- Pb3STe2 (I4/mmm, No. 139): GGA-PBE electron band mass 0.17 mₑ
- rhombohedral BiFeO3 (R3c): GGA-PBEsol unit-cell parameter a 5.545 Å, unit cell dimension c 13.63 Å, volumetric mass density 8.586 g/cm^3, mean NN distance 2.011 Å, shortest Fe–neighbor distance in the first coordination shell 1.936 Å, longest Fe bond length in the first coordination shell 2.109 Å; vs measured: a = 3.965 Å (rhombohedrally distorted perovskite, 300 K), density 8.331 g/cm³ (perovskite, from unit-cell volume)
- InB7N8 (Cmm2), at 2 GPa: rev-vdW-DF2 electron band mass 0.81 mₑ
- AgGaOSe (Pmm2, No. 25): MACE-MPA-0 (machine-learned potential) (remark: doubtful: it includes the strain energy of another functional's geometry) enthalpy of formation -0.52 eV per atom
- dysprosium cobalt carbide (DyCo4C4) (P4_2/n, No. 86): GGA-PBE volume 9.8 Å³/atom
- hafnium titanium carbide (HfTi2C3) (C2/m, No. 12), +2% axial strain along [100] at fixed cross-section: PET-MAD-S 1.6 (machine-learned potential) elastic strain energy 5.930 meV per atom, σ_uniaxial (tensile > 0) 8.611 GPa
- Cs4ZrSnI12 (R-3m), +2.25% biaxial strain in the (11-20) plane, other dimensions held: GGA-PBE elastic strain energy 2.139 meV per atom, half-trace of the in-plane stress tensor (compression negative) 0.305 GPa
- intermetallic FePt3 (P4/mmm, No. 123), external pressure of 6 GPa: RPBE magnetization M 0.00 Bohr magnetons per atom; vs measured: FePt3 (disordered, Fm-3m) at ambient pressure: saturation moment per atom 1 μB (disordered by plastic deformation, 24.9 at.% Fe)
- beta-Si3N4: LAK (remark: doubtful: it includes the strain energy of another functional's geometry) enthalpy of formation -1.28 eV per atom; vs measured: formation enthalpy -828 kJ/mol (powder, 298.15 K, fluorine combustion calorimetry)
- Sn2TiGeS4Se4 (C2, No. 5): PET-OMAD-S (machine-learned potential) (remark: without LO-TO splitting) highest phonon wavenumber at q = 0 (without LO–TO splitting) 430 cm^-1
- rutile GeO2 (P4_2/mnm, No. 136): HSE06@PBE calculated energy gap 2.96 eV; vs measured: band gap 4.6 eV (rutile)
- ordered Hf0.25Zr0.75O2 (P-4m2, No. 115): GW (G0W0 from PBE) calculated direct gap Eg,dir 5.709 eV
- scandium indium gallium oxide (Sc2InGaO6) (Cm, No. 8), +1.5% axial strain along [010] at fixed cross-section: MACE-MPA-0 (machine-learned potential) elastic strain energy 1.737 meV per atom, σ_uniaxial (tensile > 0) 2.954 GPa
- GaSbSe3, isolated sheet: SevenNet-l3i5 (machine-learned potential) lowest zone-centre optic mode frequency (negative when imaginary) -45.62 cm^-1
- fcc Co, ferromagnetic: LDA volume 10.1 Å³/atom; vs measured: Co (Fm-3m): volume 11.17 Å³/atom (diffraction)
- t-ZrO2: optB88-vdW volume 11.5 Å³/atom; vs measured: volume 11.13 Å³/atom (diffraction)
- intermetallic LuCu5 (F-43m, No. 216), biaxially strained by -2% in the (001) plane: PET-OMAD-S (machine-learned potential) volume 13.3 Å³/atom
- tetragonal WSi2 (I4/mmm), -0.8% biaxial strain in the (001) plane: GGA-PBE (remark: without LO-TO splitting) highest phonon wavenumber at q = 0 (without LO–TO splitting) 435 cm^-1; vs measured: WSi2 (I4/mmm): highest zone-centre phonon 450 cm⁻¹ (film, Raman scattering)
- MnFeCo6 (P4/mmm), -1.2% biaxial strain in the (100) plane: MEAM (force field) volume 11.1 Å³/atom
- GeBiSbTe4 (P2): GGA-PBE volume 33.9 Å³/atom
- silver gold nitride (AgAu2N) (P4/mmm, No. 123), biaxially strained by +0.5% in the (001) plane: PET-OMat-S (machine-learned potential) elastic strain energy 0.689 meV per atom, half-trace of the in-plane stress tensor (compression negative) 1.082 GPa
- intermetallic ReAg (Cmmm, No. 65): r²SCAN density of states within about 0.2 eV of the Fermi energy 0.685 states/eV per atom, average Fermi velocity 6.203 10⁵ m/s
- BiSbAs2O10 (P-1), +2% biaxial strain in the (100) plane, other dimensions held: GGA-PBE calculated energy gap 0.88 eV
- intermetallic Ru7Rh3 (P-6m2, No. 187), shear strain of +3% between the [1-100] and [0001] directions: GGA-PBEsol density of states within about 0.2 eV of the Fermi energy 0.974 states/eV per atom, elastic strain energy 5.313 meV per atom, shear stress σs 4.189 GPa
- intermetallic Cu2CoAl (P-3m1, No. 164): GGA-PBEsol calculated energy gap 0.00 eV
- ScTaO4 (P-4m2): GGA-PBE calculated direct gap Eg,dir 3.022 eV
- tetragonal WO3 (P4/nmm, No. 129), +2.25% axial strain along [001] at fixed cross-section: GGA-PBEsol (remark: doubtful) hole eff. mass (directional harmonic avg.) 1.640 mₑ
- rubidium tungsten iodide (Rb2WI6) (Fm-3m, No. 225): PET-OMat-S (machine-learned potential) B0 8 GPa
- Hf3ZrO8 (Pmm2): WC (remark: doubtful: it includes the strain energy of another functional's geometry) enthalpy of formation -3.65 eV per atom
- matlockite-type SrFCl (P4/nmm, No. 129): GGA-PBE lowest zone-centre optic mode frequency (negative when imaginary) 98.86 cm^-1, relative permittivity εr (electronic contribution, averaged over directions) 2.863, long-wavelength refractive index n∞ averaged over polarisation directions 1.692, double refraction (ne − no) -0.018; vs measured: electronic permittivity 2.71 (in the basal plane), refractive index 1.627 (at 589 nm, least principal value)
- indium gallium aluminum nitride (InGaAlN3) (Imm2, No. 44), biaxially strained by +3.6% in the (001) plane: GGA-PBE hole eff. mass (directional harmonic avg.) 0.327 mₑ, elastic strain energy 19.60 meV per atom, half-trace of the in-plane stress tensor (compression negative) 6.578 GPa
- B2NP (P3m1, No. 156): LDA lowest zone-centre optic mode frequency (negative when imaginary) 269.0 cm^-1